Calculations on Pd [Cmcm] with GGA-PBEsol yield a ρ of 11.55 g/cm³, a ⟨d_NN⟩ of 2.645 Å, a lattice parameter a of 2.645 Å, a b-axis lattice constant of 8.657 Å, a c of 2.673 Å and a min. NN distance for Pd of 2.645 Å. When Pd (Fm-3m) is measured, the density is 12.02 g/cm³ (at STP).
With r2SCAN meta-GGA, we obtain for Ba₄PdO₆ [R3̄c, No. 167] (biaxially strained by +2.4% in the (101̄0) plane) (remark: doubtful) a conduction-band effective mass of 2.24 m0.
With LDA (VWN), we obtain for terbium dihydride [Fm3̄m, No. 225] (biaxially strained by -1.5% in the (111) plane) (remark: not the ground state; doubtful: the cells may differ in a second way, such as a distortion that only some of them made, so their differences needn't come from the stated change) a density of states within about 0.2 eV of the Fermi energy of 3.765 states/eV per atom.
With SevenNet-0 (machine-learned potential), we obtain for La₂ScAlO₆ [R3̄, No. 148] (biaxially strained by -0.8% in the (0001) plane) an average volume per atom of 12.2 Å³ per atom.
Calculations on GaAlP₂ [P3m1, No. 156] (P = 1 GPa) with SevenNet-l3i5+D3(BJ) (machine-learned potential) (remark: without LO-TO splitting) yield an ω_max(Γ) of 427 cm^-1.
Calculations on SrAs₂O₆ [P3̄1m, No. 162] (P = 8 GPa) with PET-OMat-S (machine-learned potential) (remark: without LO-TO splitting) yield an ω_max(Γ) of 751 cm^-1.
Calculations on HfSiC2 [P3m1] (+3% biaxial strain in the (0001) plane) with GGA-PBE yield a lattice parameter a of 3.414 Å, a c of 16.44 Å, a ρ of 6.923 g/cm³, a ⟨d_NN⟩ of 2.010 Å, a shortest bond length from Si to its first coordination sphere of 1.887 Å and a distance from Si to its farthest first-shell neighbor of 2.062 Å.
Calculations on ScBN₂ [P3m1, No. 156] with DFT-LDA yield a directionally averaged hole effective mass (harmonic mean) of 1.081 m0.
Calculations on Cd₃In [Pm3̄m, No. 221] (in the unit cell of Ag₃In) with GGA-PBE yield an elastic modulus C44 of 14.55 GPa, a Poisson's ratio (Voigt–Reuss–Hill average) of 0.418, a longitudinal acoustic velocity (polycrystalline average) of 3.981 km/s, a polycrystalline transverse sound velocity of 1.494 km/s and a Θ_D (elastic) of 189.1 K.
With PET-OMat-S (machine-learned potential), we obtain for A15 niobium-germanium a compression modulus of 161 GPa.
Calculations on a two-dimensional structure of GeSSe (in the unit cell of SnSSe) with GGA-PBE (remark: doubtful) yield a conduction band minimum below the vacuum level of 6.25 eV.
Calculations on tetragonal rutile tin dioxide with r2SCAN meta-GGA yield an average volume per atom of 12.1 Å³ per atom. Experimentally, it has a volume of 11.92 Å³/atom (diffraction).
With MACE-MPA-0+D3(BJ) (machine-learned potential), we obtain for Cd₃SeTe₂ [I4̄m2, No. 119] (P = 1.5 GPa) an average volume per atom of 31.8 Å³ per atom.
With PET-OMat-S (machine-learned potential), we obtain for CdCrSe₂ [R3m, No. 160] a formation energy of -0.36 eV/atom.
With rev-vdW-DF2, we obtain for SiSeI₂ [C2/m, No. 12] a ρ of 4.779 g/cm³, a ⟨d_NN⟩ of 2.531 Å, a lattice parameter a of 15.08 Å, a b-axis lattice constant of 3.593 Å, a c of 10.46 Å and a conventional unit cell angle β of 117.7 deg.
With rSCAN, we obtain for HfWGe₂Si₂ [C2, No. 5] (remark: doubtful: it includes the strain energy of another functional's geometry) a formation energy of -0.19 eV/atom.